First-principles data

Tl2O (R-3m)
functional: r2SCAN
a: 3.539 Å
c: 39.529 Å
experimental value: a = 3.516, c = 37.67 Å (trigonal)

Bi12TiO20 (I23)
functional: PBE
a: 10.354 Å
experimental value: a = 10.176 Å (γ, bcc sillenite)

hauerite (MnS2) (Pa-3)
functional: B3LYP
ΔHf: -0.77 eV per atom
experimental value: formation enthalpy = -223.8 kJ/mol (hauerite, 298 K)

Al6BeO10 (P21/c)
functional: PBE
a: 9.012 Å
lattice constant b: 13.965 Å

BaTiSi3O9 (P-6c2)
functional: LAK
ΔHf: -3.21 eV per atom

tetragonal MoSi2, r2SCAN-optimized structure
functional: RPA
ΔHf: -0.44 eV per atom
experimental value: formation enthalpy = -31.48 kcal/mol (298 K)

L21 AlNbNi2
functional: PBE
a: 5.996 Å
experimental value: a = 5.97 Å

cubanite (Fe2CuS3) (Pnma)
functional: BLYP
remark: in its own antiferromagnetic order
net magnetization: 0.00 μ_B/atom

fluorite-type LaH2
functional: HSEsol
a: 5.611 Å
experimental value: a = 5.646 Å (diffraction)

tetragonal BiOI (P4/nmm)
functional: SCAN
cell volume per atom: 25.5 Å³/atom
experimental value: volume = 24.34 Å³/atom (295 K, diffraction)

IrEuGe3 (I4mm)
functional: vdW-DF3-opt2
Eu spin magnetic moment ms: 6.69 μB

cubic Laves phase Ir2La
functional: r2SCAN+rVV10, corrected for spin-orbit coupling
ΔHf: -0.76 eV per atom